Compound  Symmetry  System  measured  Functional  Remark  Maximum zone-center phonon frequency (no LO-TO splitting) [1/cm]
PbF4  Fdd2  on the lattice of ZrF4  -  GGA-PBEsol  without LO-TO splitting  547
wurtzite SiGe  P63mc  -  Si0.5Ge0.5 (diamond-type random alloy, Fd-3m): highest zone-centre phonon 490 cm⁻¹ (film, 300 K, Raman scattering)  PET-OMat-S (machine-learned potential)  without LO-TO splitting  398